crystal, symmetry, system, method, volume [Å³ per atom], measured
VAl2W3, P4/mmm, -, vdW-DF3-opt2, 15.0, -
GeBiTe3, R-3, +4.5% uniaxial strain along [1-100], rVV10, 35.1, -
SrCa, R-3m, -, MACE-MPA-0 (machine-learned potential), 48.3, -
zinc blende cadmium(II) selenide, -, biaxially strained by -3% in the (111) plane, bond-order (force field), 26.7, unstrained CdSe (P63mc): volume = 28.05 Å³/atom (diffraction)
MgCd2Zn2S5, Imm2, +1% biaxial strain in the (001) plane, PBEsol, 22.1, -
CaPd3B, P4mm, -, PBEsol, 15.2, -
In4NPAs2, Amm2, -, r2SCAN, 24.2, -
Hf2Cr3Mn, R-3m, +2.4% uniaxial strain along [11-20], AM05, 14.1, -
ZrTiAg2Si4, P4mm, -, BLYP, 17.4, -
Rh7Ga, Fm-3m, +2.4% uniaxial strain along [001], r2SCAN+rVV10+SOC, 13.7, -
Mg8SeSTe6, Pm, uniaxial strain ε = +2% along [010], HISS, 31.2, -
Zr2NbN, P63/mmc, -, r2SCAN, 16.9, -
Na2PbCdCl6, R3, uniaxial strain ε = +1.5% along [1-100], SevenNet-l3i5 (machine-learned potential), 27.9, -
MoNb5N6, P-62m, -, r2SCAN+D3(BJ), 10.4, -
ZrTiAg, P4/mmm, -, PBEsol, 18.6, -
cristobalite-type aluminium orthophosphate, I-4, biaxially strained by -1% in the (001) plane, B1WC, 15.7, "unstrained AlPO4 (P3221): volume = 12.88 Å³/atom (298 K, diffraction)"